Calculated properties

ordered Cd<sub>0.8</sub>Zn<sub>0.2</sub>O (space group R3m, No. 160) by MACE-MPA-0 (machine-learned potential) -> lowest zone-center optical phonon frequency (negative if imaginary) 29.45 cm-1
C10H12N2 (space group Cc) by r2SCAN+D3(BJ) -> cell length a 4.953 Å, b 16.54 Å, unit-cell parameter c 10.02 Å, crystallographic density D<sub>x</sub> 1.303 g/cm^3, average nearest-neighbor distance 1.127 Å, conventional-cell β 95.82 deg; vs observed: a = 5.113, b = 16.402, c = 10.171 Å (single crystal, 100 K, single-crystal X-ray diffraction, on the paper's own axes)
Ti<sub>4</sub>Nb<sub>5</sub> (space group P-3m1, No. 164) by PET-MAD-S 1.6 (machine-learned potential) -> lowest zone-center optical phonon frequency (negative if imaginary) 47.70 cm-1
Co<sub>2</sub>Pd<sub>2</sub>Pt<sub>3</sub> (space group Imm2, No. 44) by PBEsol -> crystallographic density D<sub>x</sub> 15.74 g/cm^3, average nearest-neighbor distance 2.635 Å, cell length a 2.696 Å, b 3.764 Å, unit-cell parameter c 19.05 Å, mean Pt-site bond distance (CN = 12) 2.702 Å
Sr<sub>2</sub>BiNbO<sub>6</sub> (space group C2/m, No. 12) by r²SCAN (remark: doubtful: it includes the strain energy of another functional's geometry) -> formation energy per atom -2.72 eV/atom
MnCu<sub>3</sub>Te<sub>4</sub> (space group P-43m, No. 215) by mBEEF -> net magnetic moment μ 0.33 μB per atom
ordered PbS<sub>0.25</sub>Se<sub>0.5</sub>Te<sub>0.25</sub> (space group P4/mmm, No. 123) by PBEsol -> volume 29.1 A^3/atom
BaAg<sub>2</sub>SnSe<sub>3</sub>Te (space group P1, No. 1), -3% isotropic strain within the (001) plane by ωB97X -> calculated lowest direct band-gap energy E<sub>dir</sub> 5.212 eV, median ħω of optical transitions 9.742 eV
AlB2-type molybdenum diboride, +1.5% isotropic strain within the (11-20) plane by HSE06 -> electronic DOS in a window of about ±0.2 eV centered on the Fermi energy 0.411 states/eV per atom, average Fermi velocity 7.574 10⁵ m/s, strain energy E<sub>s</sub> 8.076 meV atom⁻¹, average in-plane normal stress (+ tensile, − compressive) 9.642 GPa
PdPtNi<sub>4</sub>B<sub>2</sub> (space group Amm2, No. 38), +1.6% biaxial strain parallel to (001), zero out-of-plane strain by r²SCAN -> electronic DOS in a window of about ±0.2 eV centered on the Fermi energy 0.640 states/eV per atom, strain energy E<sub>s</sub> 8.215 meV atom⁻¹, average in-plane normal stress (+ tensile, − compressive) 7.605 GPa
Hg<sub>3</sub>S<sub>2</sub>Se (space group P6<sub>3</sub>mc, No. 186), +3% isotropic strain within the (0001) plane by MS0 -> volume 28.1 A^3/atom
Sc<sub>2</sub>CuAl<sub>3</sub> (space group P3m1, No. 156), same cell size and shape as Sc<sub>2</sub>CuGa<sub>3</sub> by r²SCAN -> C<sub>33</sub> 122.4 GPa, C<sub>44</sub> 88.93 GPa, Poisson's ratio from the Hill-averaged bulk and shear moduli 0.225, longitudinal acoustic velocity (polycrystalline average) 7.178 km s⁻¹, transverse elastic wave velocity in the polycrystal 4.274 km s⁻¹, elastic Debye temperature θ<sub>D</sub> 546.0 K
TiTaNb3 (space group Fmm2) by MACE-MPA-0 (machine-learned potential) (remark: without LO-TO splitting) -> top zone-centre optical mode 158 cm-1
NaB<sub>6</sub>C (space group Amm2, No. 38), +1% isotropic strain within the (001) plane by r²SCAN (remark: doubtful) -> directionally averaged hole effective mass (harmonic mean) 0.495 m₀
Pb<sub>3</sub>Ti<sub>2</sub>SnO<sub>9</sub> (space group Cm, No. 8), uniaxial [001] strain of -4.5%, laterally clamped by AM05 -> directionally averaged hole effective mass (harmonic mean) 0.550 m₀
Hf<sub>2</sub>VGe<sub>2</sub> (space group P4/mbm, No. 127) by LDA -> formation energy per atom -0.66 eV/atom